Simulation summary

Zr₃TiS₈ (space group R3̄m) | r2SCAN+rVV10 | volume 23 Å³/atom
VTiSn₂C₄ (space group P3m1), on the lattice of HfTiSn2C4 | r2SCAN (remark: without LO-TO splitting) | highest zone-center phonon frequency 646 cm-1
HfSiC₂ (space group P6₃mc) | EV93 | mean electron effective mass 0.36 m_e
dhcp palladium (space group P6₃/mmc) | optB88-vdW | mean Fermi velocity 2.224 10⁵ m/s | energy relative to the fcc structure 13.44 meV/atom
Sc3In2Al2N7 (space group R-3m), +2% biaxial strain in the (0001) plane | r2SCAN | energy relative to the unstrained cell 13.40 meV/atom | mean in-plane stress, positive in tension 9.565 GPa
V7Cr (space group I4/mmm), -1.5% biaxial strain in the (001) plane | PBEsol (remark: without LO-TO splitting) | highest zone-center phonon frequency 296 cm-1
Mg₃SSe₂ (space group Immm) | LDA | formation energy -1.4 eV/atom
RbKP₂F₈ (space group C2), on the lattice of RbKAs2F8 | HSE06+BSE | binding energy of the lowest direct exciton 2.247 eV | energy of the lowest bright exciton 4.160 eV | refractive index at 589 nm with excitons 1.566
TiCu2Al (space group Fm-3m), -1.6% biaxial strain in the (001) plane | LDA | volume 13 Å³/atom; vs measured: unstrained TiCu2Al (Fm-3m): volume = 13.66 Å³/atom (diffraction)
BaMoBiO₆ (space group P312) | rMS-RPBEl | volume 17 Å³/atom
In₂AlGaS₆ (space group P1) | EV93 | computed band gap 2.3 eV
TiTaNbRu₃ (space group P4mm) | HSE06 | computed band gap 0.0 eV